Computed values

1. Co2LuB6 [Immm]: r²SCAN volumetric mass density 7.69 g/cm3, energy above the lowest-energy combination of other phases 47 meV/atom, crystal binding energy relative to isolated atoms 6.10 eV/atom, total density of states (TDOS) at EF 0.25 per eV per atom
2. ZrI [R-3m]: r²SCAN+D3 volumetric mass density 6.18 g/cm3, energy above the lowest-energy combination of other phases 50 meV/atom, total density of states (TDOS) at EF 0.19 per eV per atom
3. Mn5O8 [C2/m]: r²SCAN+U volumetric mass density 4.86 g/cm3, energy above the lowest-energy combination of other phases -6 meV/atom [experiment: density 4.85 g/cm³ (monoclinic, 293 K)]
4. HgTe [Cmcm]: r²SCAN+D4 V/N 28.8 A^3/atom [experiment: HgTe (F-43m): volume 33.70 Å³/atom (diffraction)]